hcp Ru (P63/mmc)
functional: DFT-r2SCAN
free-carrier plasma frequency: 8.99 eV
v_F,rms: 7.29 ×10⁵ m/s
bulk resistivity × electron mean free path: 4.59 ×10⁻¹⁶ Ω m²
ω_p,min: 8.60 eV
largest principal plasma frequency: 9.72 eV
best-axis ρλ: 3.83 ×10⁻¹⁶ Ω m²
experimental value: Ru (P63/mmc): product of resistivity and mean free path 5.06 10⁻¹⁶ Ω m² (film, by Fuchs' model, Fuchs-Sondheimer fit of resistivity against thickness)

tetragonal Ga₈NiZr₂ (P4/mmm)
functional: DFT-r2SCAN
ΔH_f: -0.5 eV per atom